First-principles data

When δ-molybdenum mononitride [P6₃mc] is calculated with PBEsol, the volume is 9.8 A^3/atom. In the lab, it shows a volume of 10.01 Å³/atom (diffraction).
When Si2ON2 [Cmc21] is calculated with PBEsol, at 300 K with vibrations, on the crystal relaxed again in that, the volume is 12.1 A^3/atom. When Si2ON2 (Cmc21) is measured, the volume is 11.70 Å³/atom (diffraction).
When tetragonal Li₂EuGeS₄ [I4̄2m] is calculated with AM05, the volume is 20.0 A^3/atom.
We ran PET-OMATPES (a learned potential that was trained on r²SCAN), at its own relaxed structure and not DFT's on cubic calcium zirconate [Pm3̄m] and found that its volume is 13.9 A^3/atom. In the lab, CaZrO3 (Pm-3m) shows a volume of 12.99 Å³/atom (diffraction).
When ceria (CeO₂) [Fm3̄m] is calculated with vdW-DF3-opt2, the volume is 13.4 A^3/atom. When CeO2 (Fm-3m) is measured, the volume is 13.19 Å³/atom (295 K, diffraction).
We ran PBE0 on orthorhombic antimony tetroxide (SbO₂) [Pna2₁] and found that its volume is 13.0 A^3/atom. In the lab, it shows a volume of 12.81 Å³/atom (diffraction).
We ran BEEF-vdW on rhombohedral scandium chloride (ScCl₃) [R3̄] and found that its volume is 28.2 A^3/atom. When it is measured, the volume is 26.11 Å³/atom (293 K, diffraction).
We ran r²SCAN+D3 on hexagonal Pr₃Ga₃Ge₂O₁₀S₃ [P6̄2c] and found that its volume is 15.4 A^3/atom.